First-principles data

When KCuO2 (Cmcm) is measured, the volume is 17.33 Å³/atom (diffraction). At the GGA-PBEsol level, KCuO2 (No. 63) shows an average volume per atom of 17.3 Å^3/atom.
According to vdW-DF, TaSi3Ge4 (P-43m) has a calculated energy band gap of 0.00 eV.
At the r²SCAN level, SrZn2F6 (P-31m) (remark: doubtful) shows a hole conductivity effective mass (directional harmonic mean) of 5.068 m_e.
According to WC, the (100) PbClI surface (No. 129) (14.2 Å film) has an ionization potential (IP) of 6.35 eV.
At the HSE level, a neutral Rh vacancy in LaRhAl4Si2 (P4/mmm) (32-atom cell) shows a DOS within ~0.4 eV of EF of 0.296 states/eV per atom.
At the PET-MAD-S 1.6 (machine-learned potential) level, Nb6AgHg3 (Amm2) shows a shear modulus (VRH average) of 37.62 GPa, a Hill Young's modulus EH of 102.8 GPa, a maximum zone-centre vibrational frequency of the computational cell of 213.1 1/cm, a formation energy referenced to the I4/mmm phases of Nb3Ag2 and Nb3Hg2 of -12.18 meV/atom, a Poisson's ratio (Hill) of 0.367 and a longitudinal wave velocity of the polycrystalline aggregate of 3.995 km s⁻¹.
According to GGA-PBEsol, the (100) Fe2ZrSi2 surface (No. 139) (5.7 Å film) has a DOS within ~0.2 eV of EF of 1.074 states/eV per atom, a DOS spin polarization near EF of -29.67 % and a highest spin magnetic moment among all atomic sites of 1.325 μ_B.
According to MVS, the (11-20) surface of Ba3Au (R-3m) (13.8 Å film) has a work function φ of 2.35 eV.